First-principles data

Calculations on MoB2 (space group P6_3/mmc, No. 194) with r²SCAN yield an elastic constant C33 of 889.2 GPa, an elastic constant C44 of 254.8 GPa, a melting point of 1908 K, a Poisson's ratio (Hill average) of 0.185, a longitudinal speed of sound in a polycrystal of 9.426 km/s and a transverse speed of sound in a polycrystal of 5.858 km/s. Experimentally, MoB2 (AlB2 type, P6/mmm) has a melting point of 2623 K (incongruent, peritectic).

With GGA-PBE, we obtain for Li2TaAsO6 (space group R-3) an elastic constant C33 of 294.0 GPa and an elastic constant C44 of 133.6 GPa.

Calculations on Te (space group P3_121, No. 152) with r²SCAN yield an elastic constant C33 of 62.61 GPa, an elastic constant C44 of 25.30 GPa, a Poisson's ratio (Hill average) of 0.218, a longitudinal speed of sound in a polycrystal of 2.366 km/s, a transverse speed of sound in a polycrystal of 1.420 km/s and an elastic Debye temperature of 142.1 K. As measured, it has a C33 of 70 GPa (trigonal, single crystal), a C44 of 31.4 GPa (trigonal, single crystal), a Poisson's ratio of 0.33 (hexagonal), a longitudinal speed of sound of 2610 m/s, a transverse speed of sound of 1.41 km/s (polycrystal, 98% dense, ultrasonic pulse-echo) and a Debye temperature of 153 K (trigonal).

Calculations on Sr4Bi2O (space group I4/mmm, No. 139) with GGA-PBE yield an elastic constant C33 of 65.48 GPa, an elastic constant C44 of 21.14 GPa, a Poisson's ratio (Hill average) of 0.229, a longitudinal speed of sound in a polycrystal of 3.522 km/s, a transverse speed of sound in a polycrystal of 2.088 km/s and an elastic Debye temperature of 216.2 K.

Calculations on wurtzite GaN (space group P6_3mc, No. 186) with GGA-PBE yield an elastic constant C33 of 356.2 GPa, an elastic constant C44 of 89.11 GPa, a Poisson's ratio (Hill average) of 0.253, a Vickers hardness (empirical estimate) of 15.71 GPa, a longitudinal speed of sound in a polycrystal of 7.289 km/s and a transverse speed of sound in a polycrystal of 4.194 km/s. When it is measured, the C33 is 381 GPa (wurtzite, single crystal, GaN substrate), the C44 is 105 GPa (single crystal, 300 K), the Poisson's ratio is 0.183 (298 K), the Knoop hardness is 10.8 GPa (wurtzite, 300 K), the longitudinal speed of sound is 8 km/s (wurtzite) and the transverse speed of sound is 4.444 km/s (single crystal, average of measured single-crystal elastic constants).

With PBE+D3(BJ), we obtain for Bi2OTe2 (space group P4/nmm, No. 129) an elastic constant C33 of 64.55 GPa and an elastic constant C44 of 5.79 GPa.

With GGA-PBEsol, we obtain for CdZnSe2 (space group R3m, No. 160) an elastic constant C33 of 102.6 GPa, an elastic constant C44 of 17.59 GPa, a Poisson's ratio (Hill average) of 0.341, a longitudinal speed of sound in a polycrystal of 3.900 km/s, a transverse speed of sound in a polycrystal of 1.914 km/s and an elastic Debye temperature of 218.2 K.

Calculations on Cd2ZnTe3 (space group I-4m2, No. 119) with vdW-DF2 yield an elastic constant C33 of 37.20 GPa, an elastic constant C44 of 9.73 GPa, a Poisson's ratio (Hill average) of 0.365, a longitudinal speed of sound in a polycrystal of 2.887 km/s, a transverse speed of sound in a polycrystal of 1.332 km/s and an elastic Debye temperature of 133.8 K.

With GGA-PBE, we obtain for GeS (space group R3m) an elastic constant C33 of 33.84 GPa, an elastic constant C44 of 34.98 GPa, a Poisson's ratio (Hill average) of 0.216, a longitudinal speed of sound in a polycrystal of 4.187 km/s, a transverse speed of sound in a polycrystal of 2.520 km/s and an elastic Debye temperature of 300.8 K.

Calculations on HgCdS2 (space group P3m1) with GGA-PBEsol yield an elastic constant C33 of 93.69 GPa and an elastic constant C44 of 13.90 GPa.

With revPBE+U, we obtain for NaLaZr2O6 (space group P4/mmm, No. 123) (pressure: 12 GPa) an elastic constant C33 of 382.7 GPa and an elastic constant C44 of 48.53 GPa.

With r²SCAN, we obtain for Th2AsO2I (space group P4mm) an elastic constant C33 of 28.07 GPa, an elastic constant C44 of 26.53 GPa, a Poisson's ratio (Hill average) of 0.177, a longitudinal speed of sound in a polycrystal of 3.210 km/s, a transverse speed of sound in a polycrystal of 2.010 km/s and an elastic Debye temperature of 232.1 K.

With PBE+D3(BJ), we obtain for CdZnS2 (space group P3m1, No. 156) an elastic constant C33 of 125.3 GPa, an elastic constant C44 of 21.35 GPa, a Poisson's ratio (Hill average) of 0.349, a longitudinal speed of sound in a polycrystal of 4.737 km/s, a transverse speed of sound in a polycrystal of 2.280 km/s and an elastic Debye temperature of 270.5 K.

Calculations on rock-salt HfN (space group Fm-3m) with r²SCAN yield an elastic constant C33 of 629.7 GPa, an elastic constant C44 of 128.9 GPa, a Poisson's ratio (Hill average) of 0.257, a longitudinal speed of sound in a polycrystal of 6.091 km/s, a transverse speed of sound in a polycrystal of 3.483 km/s and an elastic Debye temperature of 510.7 K. In experiments on it, the C44 is 150 GPa (rock salt), the Poisson's ratio is 0.28 (sound velocity) and the Debye temperature is 291 K (NaCl type, 298 K, diffraction, X-ray Debye-Waller factors).

Calculations on HfGeO4 (space group P-421m) with GGA-PBEsol yield an elastic constant C33 of 477.3 GPa, an elastic constant C44 of 117.1 GPa, a Poisson's ratio (Hill average) of 0.279, a longitudinal speed of sound in a polycrystal of 6.861 km/s, a transverse speed of sound in a polycrystal of 3.799 km/s and an elastic Debye temperature of 568.7 K.

With GGA-PBEsol, we obtain for TiSiO4 (space group I-4, No. 82) an elastic constant C33 of 125.4 GPa, an elastic constant C44 of 32.61 GPa, a Poisson's ratio (Hill average) of 0.384, a longitudinal speed of sound in a polycrystal of 8.441 km/s, a transverse speed of sound in a polycrystal of 3.667 km/s and an elastic Debye temperature of 449.9 K.

With r²SCAN, we obtain for Li5HfNAs2 (space group P4/mmm, No. 123) an elastic constant C33 of 226.5 GPa, an elastic constant C44 of 41.71 GPa, a Poisson's ratio (Hill average) of 0.201, a longitudinal speed of sound in a polycrystal of 5.403 km/s, a transverse speed of sound in a polycrystal of 3.304 km/s and an elastic Debye temperature of 441.2 K.

With GGA-PBEsol, we obtain for BaTaPO2 (space group P4/mmm, No. 123) an elastic constant C33 of 270.7 GPa, an elastic constant C44 of 55.03 GPa, a Poisson's ratio (Hill average) of 0.258, a longitudinal speed of sound in a polycrystal of 5.786 km/s, a transverse speed of sound in a polycrystal of 3.303 km/s and an elastic Debye temperature of 425.9 K.

With GGA-PBE, we obtain for WSe3 (space group P6/mmm) an elastic constant C33 of 153.0 GPa, an elastic constant C44 of 12.87 GPa, a Poisson's ratio (Hill average) of 0.281, a longitudinal speed of sound in a polycrystal of 4.255 km/s, a transverse speed of sound in a polycrystal of 2.350 km/s and an elastic Debye temperature of 243.4 K.

With r²SCAN, we obtain for SnSi5 (space group P3m1, No. 156) (keeping the GeSi5 lattice) an elastic constant C33 of 222.6 GPa, an elastic constant C44 of 51.20 GPa, a Poisson's ratio (Hill average) of 0.294, a longitudinal speed of sound in a polycrystal of 7.381 km/s, a transverse speed of sound in a polycrystal of 3.988 km/s and an elastic Debye temperature of 484.2 K.

Calculations on ScInN2 (space group P3m1, No. 156) with GGA-PBE yield an elastic constant C33 of 162.3 GPa and an elastic constant C44 of 47.08 GPa.

Calculations on B2Te5 (space group I4/m) with GGA-PBE yield an elastic constant C33 of 101.1 GPa, an elastic constant C44 of 15.54 GPa, a Poisson's ratio (Hill average) of 0.135, a longitudinal speed of sound in a polycrystal of 2.910 km/s, a transverse speed of sound in a polycrystal of 1.891 km/s and an elastic Debye temperature of 201.7 K.

Calculations on InGaS2 (space group P-6m2) with r2SCAN+D3(BJ) yield an elastic constant C33 of 39.12 GPa, an elastic constant C44 of 10.00 GPa and a Poisson's ratio (Hill average) of 0.259.

Calculations on InGaN2 (space group P3m1, No. 156) with GGA-PBEsol yield an elastic constant C33 of 308.7 GPa, an elastic constant C44 of 59.84 GPa, a Poisson's ratio (Hill average) of 0.300, a Vickers hardness (empirical estimate) of 10.76 GPa, a longitudinal speed of sound in a polycrystal of 6.153 km/s and a transverse speed of sound in a polycrystal of 3.288 km/s.